DFT results

1. Mg8Pd2Ga (Cm): r²SCAN electrons per atom (filled shells, Pd 4d) 9.7, band centre from the Fermi level (filled shells, Pd 4d) -3.29 eV, electrons per atom (filled shells, Ga 4s) 1.7, band centre from the Fermi level (filled shells, Ga 4s) -6.37 eV, electrons per atom (filled shells, Ga 4p) 3.9, band centre from the Fermi level (filled shells, Ga 4p) -2.37 eV
2. Bi (Im-3m): r2SCAN+rVV10 volume 30.6 Å³ per atom; vs experimental value: Bi (R-3m): volume = 35.38 Å³/atom (diffraction)
3. Ba3PBr2 (Fddd): r2SCAN+rVV10 field gradient Vzz (P) 0.57 ×10²¹ V/m², field gradient's asymmetry (P) 0.13
4. MgTa2Pd9 (I4/mmm): r²SCAN (remark: metallic, and in good metals electrons carry most of the heat) bulk over shear modulus 2.49, longitudinal sound speed 4.84 km/s, transverse sound speed 2.47 km/s, mean sound speed 2.77 km/s, Debye temperature 332 K, minimum lattice thermal conductivity 0.88 W/(m K)
5. Sr2Pt4Ga3Sn (P-4m2): r²SCAN interband ε2 (0.5 eV) 96, interband ε2 (0.75 eV) 48, interband ε2 (1 eV) 37, interband ε2 (1.25 eV) 30, interband ε2 (1.5 eV) 20, interband ε2 (2 eV) 15
6. PaPuSe4 (P4/mmm): r2SCAN+rVV10 mean Bader basin volume (Pa) 20.0 Å³, mean Bader basin volume (Pu) 20.6 Å³, mean Bader basin volume (Se) 29.3 Å³
7. HgS2O7 (P2_1/c): r²SCAN formation energy -1.15 eV per atom
8. Na4U3NpN8 (R-3m): r²SCAN mean Bader charge (Na) 0.84 e, mean Bader charge (U) 2.38 e, mean Bader charge (Np) 2.12 e, mean Bader charge (N) -1.58 e
9. Ru5Rh4 (I4/mmm): r²SCAN absorption of a small sphere in water (400 to 700 nm) 5.8 μm²/μm³, absorption of a small sphere in water (700 to 1350 nm) 1.5 μm²/μm³
10. Mg5MnO6 (C2/m): r2SCAN+U bulk modulus 165 GPa
11. Cs2Pm2ZrS6 (C2/m): HSE (remark: 4f levels left out) calculated band gap 2.82 eV
12. ThIBr (P3m1): r2SCAN+rVV10 volume 32.6 Å³ per atom
13. glaserite-type Cs1.5Na0.5MoO4: GW (G0W0 from r2SCAN) calculated least direct gap 7.57 eV, quasiparticle weight at valence top 0.76, quasiparticle weight at conduction bottom 0.80, calculated band gap with spin-orbit coupling 7.54 eV, calculated least direct gap with spin-orbit coupling 7.57 eV
14. YPt2Al4 (Pnma): r²SCAN formation energy -1.04 eV per atom
15. Rb2MnBr4 (I4/mmm): r2SCAN+U+rVV10 distance to the next valence band of its spin 0.15 eV
16. AgAl5 (Pmmm): r²SCAN states at the Fermi level per eV per atom of its element (Ag 4d) 0.088, states at the Fermi level per eV per atom of its element (Al 3p) 0.26